According to r2SCAN, TaNb₄W₄ (I4/mmm, #139) has a density of 14.03 g/cm³, an energy above competing phases of 9 meV/atom, a cohesive energy of 7.34 eV/atom and a states at Fermi level of 0.71 per eV per atom.
According to r2SCAN+rVV10, Y₄PtS₂ (R3̄m, #166) has a formation energy of -1.61 eV per atom.
According to r2SCAN, CuTaO₃ (R3̄c, #167) has a hole self-trapping energy of 0.25 eV and a depth of the self-trapped hole's level of 0.64 eV.
At the r2SCANh level, PrSc₂₄In₇S₄₈ (R3, #146) shows a density of 3.43 g/cm³ and an energy above competing phases of 51 meV/atom.
According to PBEsol, Ti₃SnN₂ (P6₃/mmc, #194) has a shear modulus of 100 GPa and a Young's modulus of 255 GPa.
At the r2SCAN level, Ti₂Be₂Ga (P4/mbm, #127) shows a magnetic moment of 0.00 μB per atom.
At the r2SCAN level, the (104) facet of Mg₄CuIn₃ (P4/mmm, #123) shows a surface energy of 0.60 J/m².
At the r2SCAN level, the (100) facet of Ti₃InB (Pm3̄m, #221) (remark: on the Ti2B side of (100), N next to Ti, H to B and Ti) shows an energy of NH3's fragments side by side in r2SCAN of -1.97 eV.
According to HSE06+D3, Sr₂Ge (Pnma, #62) has a calculated band gap of 0.70 eV.
At the r2SCAN+rVV10 level, the (001) facet of Ag₂CdSiO₄ (I4̄, #82) (remark: the crystal distorts in a learned potential) shows a semilocal electron affinity of 5.00 eV and a semilocal ionisation energy of 5.21 eV.
According to r2SCAN+rVV10, hcp Zr has a formation energy of 0.01 eV per atom.
At the r2SCAN level, LuTiTaO6 (Pna21) shows a calculated least direct gap of 3.72 eV.
According to r2SCAN, the (0001) facet of CoCu₃ (R3̄m, #166) has an adsorption energy of H2O by r2SCAN of -0.36 eV, an adsorption energy of NH3 by r2SCAN of -0.67 eV and an adsorption energy of H2O less that of NH3 by r2SCAN of 0.316 eV.
At the r2SCAN level, the (110) facet of Ni₅Si₂ (Cccm, #66) (remark: on (110), O next to Si, H to Ni) shows a barrier to splitting adsorbed H2O in r2SCAN of 1.13 eV, a barrier to splitting gaseous H2O in r2SCAN of 0.46 eV and a transition-state energy for splitting H2O in r2SCAN of 0.456 eV.
At the r2SCAN level, Mn₃Co₄Si (I4/mmm, #139) shows a largest atomic moment of 3.12 μB, a magnetisation of 1.69 T, a size of the spin polarisation at Fermi level of 99 % and a lead of parallel spins over the best other order of 106 meV per magnetic atom.
According to r2SCAN, MnZnSb (P2₁/m, #11) has a formation energy of -0.13 eV per atom.
At the r2SCAN level, Ni₃In₇ (Im3̄m, #229) shows an energy of the cheapest swap of two unlike atoms of 1.71 eV.
According to r2SCAN+rVV10, RbK₂ScV₂O₈ (P3̄m1, #164) has a density-of-states mass of the electrons of 2.53 mₑ, a density-of-states mass of the holes of 8.63 mₑ, an electrons' least distance to the next band, among the states near their edge of 0.00 eV, an electron mass in the lightest direction of 1.25 mₑ, an electron mass in the heaviest direction of 3.34 mₑ and a distance from the electrons' edge to the other spin's of 0.00 eV.
According to LDA, the (112̄0) facet of WAlSi (P3₂12, #153) has a work function of 4.67 eV.
According to r2SCAN, the (001) facet of DyFe₂Al₂B (P4/mmm, #123) (remark: on (001), next to Dy) has a barrier to splitting adsorbed CH4 in r2SCAN of 0.73 eV, a barrier to splitting gaseous CH4 in r2SCAN of 0.45 eV and a transition-state energy for splitting CH4 in r2SCAN of 0.45 eV.
At the r2SCAN+U+rVV10 level, Cs₃MnCl₆ (I4/mmm, #139) shows a volume of 34.8 Å³ per atom.
Experimentally, LiAlO2 (P41212) has a formation enthalpy of -1190 kJ/mol (298 K, Kubaschewski's thermochemical tables). According to HSE06, layered alpha-LiAlO₂ has a formation energy of -2.84 eV per atom.
According to r2SCAN, the (221̄) facet of Li₃CuMg₈In₄S₁₆ (Cm, #8) has a surface energy of 0.51 J/m².
According to HSE06, MgMnTe₂ (R3m, #160) has a calculated least direct gap of 3.20 eV.
At the r2SCAN level, the (221) facet of W₅Pt₃ (Cmmm, #65) shows a surface energy of 2.67 J/m².
At the LDA level, Ir₂B (P6₃/mmc, #194) shows a calculated band gap of 0.00 eV.
According to r2SCAN, Hf3Zr2Si4 (P41212) has a bulk modulus of 149 GPa.
Measurements on Nb3Se4 (P63/m) find a volume of 21.48 Å³/atom (diffraction). According to r2SCAN, Nb₃Se₄ (P6₃/m, #176) has a volume of 22.0 Å³ per atom.
At the r2SCAN level, the (100) facet of RhGa₅ (I4/mcm, #140) shows a work function of 4.22 eV.
At the r2SCAN level, Zr₂Rh₅Si₃ (Cmc2₁, #36) shows a magnetic moment of 0.00 μB per atom.
According to r2SCAN, the (131) facet of As₂Se₅ (Fdd2, #43) (remark: perhaps lowered by a distortion) has a surface energy of 0.21 J/m².
At the r2SCAN level, the (011) surface of LaMo5O8 (P21/c) shows an adsorption energy of whole H2 in r2SCAN of -0.17 eV.